According to GGA-PBEsol, an ultrathin sheet of HfTaSe2Te2 has a density of states within about 0.2 eV of the Fermi level of 0.474 states/eV per atom.

According to GGA-PBE, LaBiSc2O6 (space group P3m1) has an electron effective mass of 0.62 m_e.

At the r2SCAN meta-GGA level, rhombohedral Cs2LiCoF6 (space group R-3m, No. 166) (remark: doubtful: the run may have ended in a false, metastable or unconverged electronic or spin state) shows a largest spin moment on one atom of 3.114 μB.

At the r2SCAN meta-GGA level, tetragonal Li6O2ClBr (space group P4/mmm, No. 123) (+2% isotropic strain within the (001) plane) shows a strain normal to the (001) plane of -1.283 %.

According to GGA-PBEsol, alpha-cristobalite SiO2 (space group P41212) has an elastic constant C33 of 45.88 GPa, an elastic constant C44 of 63.55 GPa, a Poisson's ratio (Hill average) of -0.029, a longitudinal speed of sound in a polycrystal of 5.180 km/s, a transverse speed of sound in a polycrystal of 3.715 km/s and an elastic Debye temperature of 512.6 K. Measurements on it find a C33 of 42.4 GPa (single crystal, Brillouin scattering), a C44 of 67.2 GPa (single crystal, Brillouin scattering), a Poisson's ratio of -0.16 (α-cristobalite, average over directions) and a Debye temperature of 475 K (α-cristobalite, calorimetric, low-temperature limit, approximate). Measurements on SiO2 (amorphous, vitreous silica) find a transverse speed of sound of 3.75 km/s (ultrasonics). Measurements on SiO2 (α-quartz, P3121) find a longitudinal speed of sound of 6.05 km/s (298 K).

According to rev-vdW-DF2, monoclinic MnPS3 (space group C2/m, No. 12) (+3% isotropic strain within the (001) plane) has a magnetic moment of 0.00 μB/atom.

At the MACE-MPA-0 (machine-learned potential) level, cubic CaPb3 (space group Pm-3m, No. 221) shows a longitudinal speed of sound in a polycrystal of 2.476 km/s, a transverse speed of sound in a polycrystal of 1.283 km/s and an elastic Debye temperature of 137.1 K.

According to GGA-PBE, Hf2Rh3Zn3 (space group P4mm) (+1.5% biaxial strain in the (001) plane) has a strain normal to the (001) plane of -2.101 %.

According to GGA-PBEsol, hexagonal CrFeB4 (space group P-6m2, No. 187) (under uniaxial strain of -2% in the [1-100] direction) has a volume of 7.6 Å³/atom.

At the TPSS level, CsCl-type ScRu shows a volume of 16.3 Å³/atom. Experiment gives it a volume of 16.43 Å³/atom (diffraction).

At the GGA-PBE level, orthorhombic SnGe (space group Pmma, No. 51) ([100]–[010] shear strain: +1.5%) shows a mean distance to the nearest neighbour of 2.636 Å, a shortest distance from Sn to its first shell of neighbours of 2.692 Å and a longest distance from Sn to its first shell of neighbours of 2.825 Å.

According to MACE-MPA-0 (machine-learned potential), LiNO3 (space group R-3c) has a formation energy of -1.14 eV/atom. Measurements on it find a formation enthalpy of -483.1 kJ/mol (298 K).

According to GGA-PBEsol, HfZr2O6 (space group Immm) has a volume of 10.7 Å³/atom.

According to PET-OMat-S (machine-learned potential), orthorhombic AuCu2Sn (space group Amm2, No. 38) (+0.5% isotropic strain within the (001) plane) has a volume of 16.5 Å³/atom.

At the MACE-MPA-0 (machine-learned potential) level, tetragonal LiTiCo6C2 (space group P4/mmm, No. 123) shows a formation energy of -0.13 eV/atom.

At the HSE06 hybrid DFT level, CdFe2O4 (space group I41/amd) shows a largest spin moment on one atom of 4.207 μB.

According to r2SCAN meta-GGA, bixbyite Al2O3 (space group Ia-3, No. 206) has an electron effective mass of 0.38 m_e.

At the r2SCAN meta-GGA level, hexagonal VNbC2 (space group P-6m2, No. 187) (under 10 GPa pressure) (remark: doubtful: the cells may be in different spin or electronic states, so their differences needn't come from the stated change) shows a magnetic moment of 0.23 μB/atom.

At the r2SCAN meta-GGA level, monoclinic Ag4GeCS6 (space group Cm, No. 8) (remark: doubtful) shows a mean electronic relative permittivity of 6.740 and a long-wavelength refractive index (mean over directions) of 2.596.

According to LAK, orthorhombic CoCdO3 (space group Pnma, No. 62) has a density of states within about 0.4 eV of the Fermi level of 0.413 states/eV per atom and a largest spin moment on one atom of 2.373 μB.

According to DFT-LDA, rhombohedral AgAsSe2 (space group R-3m, No. 166) has a volume of 20.1 Å³/atom. When it is measured, the volume is 22.54 Å³/atom (diffraction).

According to DFT-LDA, monoclinic CdSn5S6 (space group Pm, No. 6) has an electron effective mass of 0.36 m_e.

At the PBE+D3(BJ) level, W4As3Te2Br3 (space group Pm) shows a calculated band gap of 0.00 eV.

At the PET-MAD-S 1.6 (machine-learned potential) level, B4SbAs3 (space group P-43m) shows a volume of 14.8 Å³/atom.

According to MACE-MPA-0 (machine-learned potential), Ba2NbSnO6 (space group P4/mmm) (remark: without LO-TO splitting) has a highest zone-center phonon of 470 cm-1.

At the GGA-PBEsol level, monoclinic HfZrTi2Si8 (space group Cm, No. 8) (+2.4% isotropic strain within the (001) plane) shows a density of states within about 0.4 eV of the Fermi level of 0.311 states/eV per atom.

According to GGA-PBEsol, GeSi7 (space group R3m) (-2.25% biaxial strain in the (0001) plane) has an energy relative to the unstrained cell of 14.40 meV/atom and a mean in-plane stress, positive in tension of -5.150 GPa.

At the DFT-LDA level, hexagonal WMoTe4 (space group P-6m2, No. 187) shows a volume of 24.1 Å³/atom.

At the PBE+D3(BJ) level, bayerite H3AlO3 (space group P2_1/c, No. 14) (-1% isotropic strain within the (100) plane) shows a volume of 7.1 Å³/atom.

At the r2SCAN meta-GGA level, monoclinic ZrTiPd2Si4 (space group Pm, No. 6) (+2% isotropic strain within the (100) plane) shows a volume of 16.0 Å³/atom.

At the HSE06@PBE level, rhombohedral SrCaTe2 (space group R-3m, No. 166) shows a calculated band gap of 2.23 eV.

At the GGA-PBEsol level, cubic NbMo (space group Pm-3m, No. 221) shows a bulk modulus of 236 GPa.